First-principles data

We ran DFT-PBEsol on the (11-20) facet of PdAu intermetallic (R-3m, No. 166) (5.6 Å thin film) (remark: doubtful) and found that its electronic density of states near the Fermi level (within about 0.2 eV) is 1.038 states/eV per atom.

We ran DFT-PBE on GaSc3N4 (Cmmm) and found that its atomic volume is 11.2 Å^3/atom.

When ZnTe (F-43m) is calculated with PBE+D3 (remark: doubtful: the pseudopotential, basis or grid may have caused an error), the maximum phonon frequency at Γ (simulation cell) is 156.7 cm⁻¹.

We ran DFT-PBE on high-temperature clinoenstatite (MgSiO3) (remark: doubtful: it includes the strain energy of another functional's geometry) and found that its formation enthalpy is -2.80 eV/atom. When MgSiO3 (enstatite (orthorhombic), Pbca) is measured, the formation enthalpy is -1546.8 kJ/mol (298.15 K).

When L12 LaSn3 (Pm-3m, No. 221) is calculated with rev-vdW-DF2, the atomic volume is 29.0 Å^3/atom. In the lab, it shows a volume of 27.17 Å³/atom (diffraction).

We ran HSE06@PBE on the (010) surface of K2NaAlAs2 (Ibam) (22.7 Å film) and found that its computed Eg is 1.34 eV.

We ran PBE+D3(BJ) on HfTiN2Cl2 (Pmm2) (remark: doubtful) and found that its orientationally averaged effective hole mass (harmonic average) is 0.418 m0.

When barium cobalt arsenide (BaCo2As2) (I4/mmm, No. 139) is calculated with DFT-PBEsol, the atomic volume is 18.8 Å^3/atom.

When a neutral Si-on-Ni antisite in TiNiSi2 (P4/mmm) (32-atom cell, from the pure elements) is calculated with DFT-PBE (remark: doubtful: it includes the strain energy of another functional's geometry), the defect formation enthalpy ΔHf is 1.32 eV.

When the (110) surface of rock-salt NaBr (Fm-3m) (4.2 Å film) is calculated with PET-MAD-S 1.6+D3(BJ) (machine-learned potential), the surface energy σ is 0.37 J/m^2. When NaBr (Fm-3m) is measured, the surface energy is 0.178 J/m² ((001) face, extrapolated to 0 K, cleavage or contact angle).

We ran DFT-PBE on the (11-20) surface of CaZn2As2 (P-3m1) (4.2 Å film) and found that its mean NN distance is 2.566 Å, its film thickness measured between the outermost atomic centers is 2.445 Å and its shortest interatomic contact is 2.472 Å.

We ran DFT-PBE on the (10-10) facet of 6H-ZnS (7.8 Å thin film) and found that its valence band maximum below the vacuum level is 5.12 eV. Measurements on ZnS (phase not stated) find an ionisation energy of 7.5 eV.